Calculated properties

[SevenNet-0 (machine-learned potential)] Al5InPAs5 (P3m1, #156): E_f = -0.45 eV per atom
[AM05] GaTaY (P4/nmm, #129): electronic DOS in a window of about ±0.2 eV centered on the Fermi energy = 0.759 states/eV per atom
[HSE06] NbGaF8 (Cmmm, #65): calculated minimum direct energy gap = 5.467 eV
[PBEsol] Ag8V (I4/mmm, #139), NM calculation: volume = 16.3 Å^3/atom
[r2SCAN] PbMo3Nb3Ge (R3, #146): E_f = -0.07 eV per atom
[Stillinger-Weber (force field)] Zn3Hg2Te5 (I-4m2, #119), (001) in-plane biaxial strain of +3%, no out-of-plane cell relaxation: ΔE vs. the undeformed cell = 18.16 meV/atom, direction-averaged in-plane stress σip (positive for tension) = 3.047 GPa
[HSE06] K2SI3Br3 (Fmm2, #42): cell length a = 10.71 Å, unit-cell edge length b = 10.99 Å, unit-cell edge length c = 10.96 Å, calculated density = 3.762 g cm⁻³, mean nearest-neighbour distance = 2.850 Å, shortest I nearest-neighbour distance = 2.645 Å
[r2SCAN] Ga2In3P3Sb2 (Imm2, #44): calculated density = 5.077 g cm⁻³, mean nearest-neighbour distance = 2.554 Å, cell length a = 4.220 Å, unit-cell edge length b = 4.244 Å, unit-cell edge length c = 29.97 Å, mean distance between the phosphorus site and the 4 closest atoms = 2.511 Å
[N12] PbLa2CaO6 (R-3, #148): volume = 15.3 Å^3/atom
[LDA] MgBaS2 (Pmmn, #59): calculated minimum direct energy gap = 2.099 eV
[r2SCAN] Mg2SiGeO6 (P1, #1), under uniaxial strain of +1.5% in the [001] direction: volume = 10.6 Å^3/atom
[r2SCAN] CaNiO2 (P4/mmm) (remark: doubtful): ⟨vF⟩ = 2.431 10⁵ m/s, maximum spin magnetic moment on a single atom = 0.514 μ_B
[r2SCAN] triclinic WCuO4: maximum spin magnetic moment on a single atom = 0.685 μ_B; vs experiment: ordered moment = 0.67 μB (for Cu)
[PBEsol] Al10Cu2Au3Pt (Amm2, #38): E_f = -0.22 eV per atom
[PBEsol] Mg2Pb4Se5Te (P-3m1, #164), (11-20)-plane biaxial strain: +1.2% (remark: doubtful: the gap is so narrow that the bands may be inverted): average electron effective mass = 0.22 m₀
[PBEsol] Al2Hf2C (R-3m, #166): volume = 17.4 Å^3/atom
[PBEsol] InBN2 (P3m1, #156) (remark: doubtful: the cell is unstable against strain in DFT): elastic stiffness coefficient c11 = 30.35 GPa, elastic stiffness coefficient c12 = 330.5 GPa, elastic stiffness coefficient c13 = 110.0 GPa, elastic stiffness coefficient c33 = 562.9 GPa, elastic stiffness coefficient c44 = 48.71 GPa
[LDA] Zn4Cd6Sr (P-6m2, #187): calculated band gap Eg = 0.00 eV
[PBEsol] Ag2LiRbSe2 (C2/m, #12): E_f = -0.57 eV per atom
[CAM-B3LYP] SnPb3Se3Te (Amm2, #38), (001)-plane biaxial strain: -2% (remark: doubtful: the run may have ended in a false, metastable or unconverged electronic or spin state): calculated minimum direct energy gap = 0.786 eV
[PBEsol] BaLuP2O8 (P-3m1): volume = 15.5 Å^3/atom
[r2SCAN+rVV10] CO2 (R-3c, #167): E_f = -1.40 eV per atom
[PBEsol] CdSiN2 (I-42d, #122): harmonic average of the effective mass of holes over crystal directions = 0.990 m₀
[r2SCAN] SnCoCd2 (P63/mmc, #194): electronic DOS in a window of about ±0.2 eV centered on the Fermi energy = 0.344 states/eV per atom
[MEAM (force field)] C3Si7 (Cm, #8), (001)-plane biaxial strain: +2.4%: volume = 14.6 Å^3/atom
[MGGAC] InHg2RbTe4 (I222, #23): calculated band gap Eg = 2.12 eV
[TPSS] TaLu2YO7 (Cmcm, #63): harmonic average of the effective mass of holes over crystal directions = 1.528 m₀
[PBEsol] VTe (Cmcm, #63), under uniaxial strain of -1.2% in the [100] direction: magnetization M = 0.00 μB/atom
[rev-vdW-DF2] ZrAs2O6F2 (P-3m1, #164), under uniaxial strain of +2.4% in the [0001] direction, other dimensions fixed: calculated minimum direct energy gap = 3.527 eV
[PBEsol] Co5Rh3 (I-4m2, #119), cell parameters taken from Rh3Ir5: mean nearest-neighbour distance = 2.655 Å, mean distance between the cobalt site and the 12 closest atoms = 2.690 Å
[MACE-MPA-0 (machine-learned potential)] Bi2MgO6 (C2/m, #12): E_f = -1.29 eV per atom
[HSE06] Zn3CoMg2 (R-3m, #166): bulk modulus K = 88 GPa